How well do first-principles methods describe bilayer iridate Sr3Ir2O7 (I4/mmm)?

Band gap. Experiment gives 0.13 eV (single crystal, scanning tunnelling spectroscopy) and 0.1 eV (single crystal, 10 K, rough extrapolation of the optical conductivity onset). Calculations give 0.00 eV with r2SCAN, 0.00 eV with PBE, 0.00 eV with AM05, 0.00 eV with HSE06, 0.00 eV with PBEsol and 0.00 eV with SCAN.